{"compound": "Th₃LaC₄", "space_group": "#221", "method": "r2SCAN+rVV10", "shear modulus G [GPa]": 61, "tensile modulus [GPa]": 160}
{"compound": "Rb₂B₁₀O₁₄(OH)₄·H₂O", "space_group": "#2", "method": "an optimally tuned hybrid (PBE-based)", "tuned fraction of short-range exact exchange [%]": 44.9, "spread Ω of the Wannier function used in the optimal tuning [Å²]": 0.73}
{"compound": "IrBa₃O₆", "space_group": "#14", "method": "HSE", "theoretical energy band gap [eV]": 1.89}
{"compound": "ScGdRb₂O₄", "space_group": "#13", "method": "r2SCAN+rVV10", "shear modulus G [GPa]": 56, "tensile modulus [GPa]": 142}
{"compound": "Cs12Zn5GeSe12", "space_group": "P1", "method": "r2SCAN+rVV10", "net spin moment [μB/atom]": 0.00}
{"compound": "AlPtBa", "space_group": "#187", "method": "r²SCAN", "cell volume per atom [Å³ per atom]": 27.5}
{"compound": "Al₃₁AgO₄₈", "space_group": "#146", "method": "r²SCAN", "D_calc [g/cm³]": 4.13, "energy relative to competing phases [meV/atom]": 28, "cohesive energy [eV per atom]": 6.32}
{"compound": "SrCa2GeS4", "space_group": "Cm", "method": "r²SCAN", "D_calc [g/cm³]": 3.13, "energy relative to competing phases [meV/atom]": 57, "cohesive energy [eV per atom]": 4.60}
{"compound": "(011)-oriented ZnSr₂O₃ surface", "space_group": "#71", "method": "r²SCAN", "surface energy [J/m^2]": 0.77}
{"compound": "Bi4W3O15", "space_group": "Ima2", "method": "r²SCAN", "D_calc [g/cm³]": 8.92, "energy relative to competing phases [meV/atom]": 3, "cohesive energy [eV per atom]": 5.37}
{"compound": "(110)-oriented Al₂Pt₃Pd₂ surface", "space_group": "#72", "method": "r²SCAN", "surface energy [J/m^2]": 1.62}
{"compound": "Al₆Re₂Mo", "space_group": "#21", "method": "r²SCAN", "cell volume per atom [Å³ per atom]": 14.6}
{"compound": "CaBa₂B₂N₄", "space_group": "#14", "method": "r2SCAN+rVV10", "net spin moment [μB/atom]": 0.00}
{"compound": "Pt₂Pd₂Ni", "space_group": "#123", "method": "r²SCAN", "net spin moment [μB/atom]": 0.50}
{"compound": "(312)-oriented PbSiO₄ surface", "space_group": "#141", "method": "r²SCAN", "surface energy [J/m^2]": 0.86}
{"compound": "Cu₂Ni₃", "space_group": "#166", "method": "r²SCAN", "D_calc [g/cm³]": 9.28, "energy relative to competing phases [meV/atom]": 20, "cohesive energy [eV per atom]": 4.33, "electronic DOS g(EF) [per eV per atom]": 0.67}
{"compound": "Zr3SiO8", "space_group": "I-42m", "method": "HSE", "theoretical energy band gap [eV]": 5.66}
{"compound": "ordered Ga₀.₅Al₀.₅Te", "space_group": "#160", "method": "r2SCAN+rVV10", "shallow-donor binding energy in the hydrogenic effective-mass approximation [meV]": 50.0, "effective Bohr radius of a hydrogenic donor [Å]": 15.5, "static permittivity εs in the screened Coulomb potential of a point charge": 9.2}
{"compound": "V₈Ti₇SiO₂₈", "space_group": "#1", "method": "r2SCAN+U", "D_calc [g/cm³]": 3.82, "energy relative to competing phases [meV/atom]": 84}
{"compound": "(102)-oriented Bi₂PbNi surface", "space_group": "#62", "system": "ISPIN = 1", "method": "GGA-PBEsol", "surface energy [J/m^2]": 0.30}
{"compound": "ZrCaBa₂H₂O₄", "space_group": "#127", "method": "an estimate of Ce³⁺'s light (PBEsol ΔSCF and a learned potential's force constants)", "estimated ΔE_Stokes(Ce³⁺) [eV]": 0.53, "predicted full width at half maximum of each of the two Ce³⁺ emission sub-bands at room temperature [meV]": 379}
{"compound": "MgGeTeO6", "space_group": "P-31c", "method": "r2SCAN+rVV10", "shear modulus G [GPa]": 82, "tensile modulus [GPa]": 208}
{"compound": "kotulskite (PdTe)", "system": "(101̄1) surface plane", "method": "r²SCAN", "surface energy [J/m^2]": 0.41}
{"compound": "PaSmO₄", "space_group": "#227", "system": "ion: Cu, by: interstitial, directions: 1", "method": "a search for hops corrected in HSE06 (with a learned potential, which alone relaxed some or all structures)", "HSE06 diffusion barrier for interstitial copper along the most favourable path [eV]": 2.79}
{"compound": "BiNa₂SbO₆", "space_group": "#146", "method": "r²SCAN", "D_calc [g/cm³]": 5.76, "energy relative to competing phases [meV/atom]": 3, "cohesive energy [eV per atom]": 3.93}
{"compound": "VNbO₅", "space_group": "#62", "method": "evGW0 from r2SCAN", "smallest direct gap from eigenvalue self-consistent GW0 [eV]": 3.88}
{"compound": "Al₁₆HgNi₃₁Hf₁₆", "space_group": "#8", "method": "r²SCAN", "cell volume per atom [Å³ per atom]": 13.9}
{"compound": "Y4ON3", "space_group": "Pm-3m", "method": "r²SCAN", "specific surface energy of the easiest face in its most favourable termination [J/m^2]": 1.07}
{"compound": "Mn₄Nb₂Si₅", "space_group": "#72", "method": "SCAN", "cell volume per atom [Å³ per atom]": 13.1}
{"compound": "BeNiTa", "space_group": "#74", "method": "r²SCAN", "net spin moment [μB/atom]": 0.27}
{"compound": "FeZrGe₂", "space_group": "#55", "method": "r²SCAN", "D_calc [g/cm³]": 7.64, "energy relative to competing phases [meV/atom]": 9, "cohesive energy [eV per atom]": 5.01, "electronic DOS g(EF) [per eV per atom]": 0.46}
{"compound": "(100)-oriented Ir₁₅TbLa₁₆O₄₈ surface", "space_group": "#2", "method": "r²SCAN", "remark": "may be polar", "surface energy [J/m^2]": 1.55}